Calculated properties

When HfTaN2 in #5 is calculated with GGA-PBEsol, the cell volume per atom is 10.9 Å³/atom.
We ran GGA-PBE on RbFe2S3 in #63 (uniaxially strained by +1.6% along [100]) and found that its cell volume per atom is 23.0 Å³/atom. Experiment gives unstrained RbFe2S3 (Cmcm) a volume of 23.52 Å³/atom (diffraction).
When rocksalt ZrN is calculated with BLYP, the cell volume per atom is 12.6 Å³/atom. In the lab, it shows a volume of 11.99 Å³/atom (diffraction).
We ran TPSS on Mg4Ta2S9 in #165 and found that its cell volume per atom is 20.2 Å³/atom.
We ran MACE-MPA-0+D3(BJ) (machine-learned potential) on Ca2AlTaO6 in #123 and found that its cell volume per atom is 11.7 Å³/atom.
When CSi3 in #156 (uniaxially strained by +1.2% along [0001]) is calculated with GGA-PBEsol, the cell volume per atom is 14.4 Å³/atom.
We ran GGA-PBE on cubic Rb2S (under 6 GPa) and found that its cell volume per atom is 31.9 Å³/atom. Measurements on Rb2S (Fm-3m) at ambient pressure find a volume of 37.31 Å³/atom (diffraction).
We ran GGA-PBEsol on PtPdGeSi in #9 and found that its cell volume per atom is 15.4 Å³/atom.
When VNbC2 in #123 is calculated with GGA-PBEsol, the cell volume per atom is 10.1 Å³/atom.
We ran GGA-PBEsol on BaGa2ZrO6 in #155 and found that its cell volume per atom is 11.6 Å³/atom.
We ran GGA-PBEsol on half-Heusler LiMgBi in F-43m and found that its cell volume per atom is 25.7 Å³/atom.
When YO in #216 ((110) in-plane biaxial strain of -2%) is calculated with GGA-PBE, the cell volume per atom is 18.1 Å³/atom.
We ran GGA-PBEsol on Pb3ZrO5 in #140 (under 1.5 GPa) and found that its cell volume per atom is 15.7 Å³/atom.
We ran rVV10 on SrSnBr4 in #129 (under 4 GPa) and found that its cell volume per atom is 27.9 Å³/atom.
When Cd2HgF6 in #71 ((100) in-plane biaxial strain of +1%) is calculated with LDA, the cell volume per atom is 12.9 Å³/atom.
We ran GGA-PBEsol on rocksalt TiN and found that its cell volume per atom is 9.3 Å³/atom. Experimentally, it has a volume of 9.49 Å³/atom (diffraction).